Computed values

compound; space group; system; method; result; observed
MgMoN2; P63/mmc; Cr substituting for Mg, 1 in 8; r2SCAN; "calculated widest gap near the Fermi level 0.313 eV; calculated gap between filled and empty levels 0.000 eV"; -
Pt3Mg5; I4/mcm; (101) surface, slab thickness = 7.0 Å; HSE06; work function 3.62 eV; -
FeOCl-type zirconium nitride chloride; -; 2D sheet, 2 ML; GW (G0W0@r²SCAN); calculated band gap 3.19 eV; bulk ZrNCl (R-3m): band gap 2.5 eV
HgCd6S4Se3; R3m; -; HSEsol; "calculated widest gap near the Fermi level 1.215 eV; calculated gap between filled and empty levels 1.215 eV"; -
tetragonal strontium stannate; I4/mcm; -; DD-r²SCANH; calculated band gap 4.53 eV; SrSnO3 (Pnma): optical gap 4.1 eV (roughly, an indirect gap, at an unstated temperature)
Al3MgSrSi; P3m1; -; PBEsol; volume 21.0 Å³/atom; -
Cu8Pt6CoFe; P-1; -; r²SCAN+rVV10; volume 13.1 Å³/atom; -
GaInS3; P61; -; HSE06; "lattice constant a 6.807 Å; lattice constant c 18.14 Å"; a = 6.6, c = 17.9 Å (hexagonal, single crystal, 100 K, single-crystal X-ray diffraction)
Nb2YO6; C2/m; (010) surface, slab thickness = 5.7 Å; PBEsol; surface energy 0.94 J/m2; -
NbTiZrN3; I4mm; -; r²SCAN+rVV10; density of states within about 0.4 eV of the Fermi level 0.366 states/eV per atom; -
bismuth selenobromide; -; neutral vacant selenium site (Va_Se) in a sheet, 36-atom supercell, referenced to the pure elements; HSE06; defect formation energy 2.11 eV; -
Pd5Se2; C2/c; (001) surface, 13.6 Å film; mBEEF; density of states within about 0.2 eV of the Fermi level 0.523 states/eV per atom; -